A (110) film of SrSiAs2 (about 10 Å thick (on the ordered crystal's own axes), with Sb for the outermost As) was studied in PBEsol, where its average nearest-neighbor distance equals 2.537 Å, its thickness between the outermost atoms equals 9.418 Å and its distance from a substituted site to the nearest host atom in the film equals 2.439 Å.
Within HSE06, Hf5TiN6 [R32, #155] is found to have a DOS within ~0.4 eV of E_F of 0.216 states/eV per atom.
Within r²SCAN+SOC, Sb substituting for Zn in AgZnBi [C2/m] (1 in 8) (remark: doubtful: it includes the strain energy of another functional's geometry) is found to have a substitutional energy of 0.59 eV.
Within HSE12s, LaCrF6 [Fm-3m] is found to have a maximum atom-resolved spin moment of 2.609 Bohr magnetons.
Within PET-OMat-S (machine-learned potential), a (11-20) slab of InBP2 [P3m1, #156] (7.2 Å film) is found to have a surface formation energy of -0.02 J/m².
Within PBEsol, Va_{O}^0 in TiVO3 [R3c, #161] (40-atom cell) is found to have a cell spin magnetic moment of 0.000 Bohr magnetons and a maximum atom-resolved spin moment of 1.433 Bohr magnetons.
P_{As} (next to 4 In) in In4Ga3As3Sb4 [P1, #1] (1 in 6) was studied in r²SCAN+D3(BJ), where its substitutional energy equals 0.06 eV.
Si substituting for Al (13-fold site) in Mn3Al10 [P63/mmc] (1 in 20) was studied in MACE-MPA-0 (machine-learned potential), where its substitutional energy equals 0.32 eV.
TiV2SnO [Cmcm] was studied in r2SCAN, where its V/N equals 14.2 Å³ per atom.
cubic TiC was studied in MACE-MPA-0 (machine-learned potential), where its V/N equals 10.2 Å³ per atom. When it is measured, the volume is 10.13 Å³/atom (diffraction).
Within HSE06, LaPdAuAg [R3m, #160] is found to have a theoretical band gap of 0.00 eV.
Within HSE06, B_{C} in Ti2VCN2 [I4mm, #107] (1 in 5) (remark: doubtful: it includes the strain energy of another functional's geometry) is found to have a substitutional energy of 0.85 eV.
The (11-20) surface of AgInSe2 [R3m] (6.5 Å film) was studied in HSE03, where its theoretical lowest direct band-gap energy E_dir equals 1.368 eV. As measured, bulk AgInSe2 (chalcopyrite, I-42d) has a band gap of 1.24 eV (direct).
KRhSe2 [R-3m, #166] was studied in HSE06, where its theoretical band gap equals 1.82 eV.
Vac_{Nb}^0 in ScNbSi [I4/mmm, #139] (30-atom cell) was studied in HSE06, where its DOS within ~0.4 eV of E_F equals 0.655 states/eV per atom.
Within TM, Mg substituting for Li in a sheet of Li2PdI6 (1 in 8) is found to have a cell spin magnetic moment of 1 Bohr magnetons and a maximum atom-resolved spin moment of 0.121 Bohr magnetons.
RhCu3 [I4/mmm, #139] was studied in HISS, where its DOS within ~0.4 eV of E_F equals 0.294 states/eV per atom.
A (111) slab of Sc2CrH6 [Fm-3m, #225] (15.0 Å film) was studied in HSE06, where its surface formation energy equals 1.06 J/m².
A (11-20) slab of FrPbCO3F [P-6m2, #187] (10.8 Å film) was studied in r2SCAN, where its ionisation energy equals 5.56 eV.
Ta5Mo2 [I4/mmm, #139] was studied in PBEsol (remark: without LO-TO splitting), where its highest-frequency Γ mode without LO–TO splitting equals 234 cm⁻¹.
AuGa [P6_3/mmc, #194] was studied in SCAN+rVV10, where its DOS within ~0.2 eV of E_F equals 0.321 states/eV per atom and its ⟨v_F⟩ equals 10.99 10⁵ m/s.
The (010) surface of CsRbIn2O2 [Cm] (3.6 Å film) was studied in HSE03+SOC (remark: doubtful: it includes the strain energy of another functional's geometry), where its surface formation energy equals 0.15 J/m².
Within r2SCAN, a (110) slab of TiRh2Al3 [P4/mmm, #123] (8.3 Å film) is found to have an E_vac − E_F of 4.52 eV.
Ni substituting for Sn (10-fold site) in Pt2Sn3 [P63/mmc] (5.56% Ni) was studied in HSE06, where its DOS within ~0.4 eV of E_F equals 0.296 states/eV per atom.